Calculated properties

NaAlMo2O8 (P2), on the lattice of AgAlMo2O8 / HSE06@PBE / calculated smallest valence-to-conduction band gap at the same k-point: 4.181 eV [measured: unstrained NaAlMo2O8 (monoclinic, C2/c): optical gap = 4.5 eV (ceramic, diffuse reflectance)]
LaScBiAlO6 (#146), [11-20]–[1-100] shear strain: +5.4% / GW (G₀W₀@PBE) / calculated smallest valence-to-conduction band gap at the same k-point: 3.713 eV
HfPtS2Se2, atomically thin sheet / PBEsol / calculated smallest valence-to-conduction band gap at the same k-point: 1.037 eV
gallium aluminum oxide (GaAlO3) (#148) / HSEsol / calculated smallest valence-to-conduction band gap at the same k-point: 6.031 eV [measured: GaAlO3 (alloy, R-3c): band gap = 6.45 eV (film, XPS energy-loss onset)]
ordered In0.625Ga0.375Te (#5), [100]–[010] shear strain: +1.5% / HSE06 / calculated smallest valence-to-conduction band gap at the same k-point: 0.900 eV
GaIn2BP4 (#6), [010]–[001] shear strain: +1.5% / HSE06@PBE / calculated smallest valence-to-conduction band gap at the same k-point: 0.811 eV
cadmium sulfide (CdS) (#194) / HSE06 / calculated smallest valence-to-conduction band gap at the same k-point: 1.625 eV [measured: CdS (P63mc): band gap = 2.4 eV (295 K)]
B2NP (#187), P = 4.5 GPa / HSE06@PBE / calculated smallest valence-to-conduction band gap at the same k-point: 0.638 eV
tetragonal LaOCl (#129), under biaxial strain of +4.5% in the (100) plane / GW (G₀W₀@PBEsol) / calculated smallest valence-to-conduction band gap at the same k-point: 7.405 eV
cubic PbZrO3 / LDA / calculated smallest valence-to-conduction band gap at the same k-point: 2.361 eV
ordered Ba0.5Sr0.5ZrO3 (#123), [100]–[001] shear strain: +5.4% / HSE06@PBE / calculated smallest valence-to-conduction band gap at the same k-point: 4.944 eV
ordered MoS0.5Se1.5 (#156), under biaxial strain of +1.5% in the (0001) plane / LDA / calculated smallest valence-to-conduction band gap at the same k-point: 1.099 eV
w-BN, -3% [0001] uniaxial strain / GW (G₀W₀@PBE) / calculated smallest valence-to-conduction band gap at the same k-point: 10.34 eV [measured: BN (hexagonal (layered), P63/mmc): smallest direct gap = 6.42 eV (film, 300 K, photocurrent excitation spectroscopy)]
In3P2Sb (#119) / HSE06 / calculated smallest valence-to-conduction band gap at the same k-point: 0.540 eV
rhombohedral perovskite BiAlO3, under biaxial strain of -1.5% in the (0001) plane / HSE06@PBE / calculated smallest valence-to-conduction band gap at the same k-point: 4.036 eV
thallium aluminum oxide (TlAlO2) (#227) / PBEsol / calculated smallest valence-to-conduction band gap at the same k-point: 2.405 eV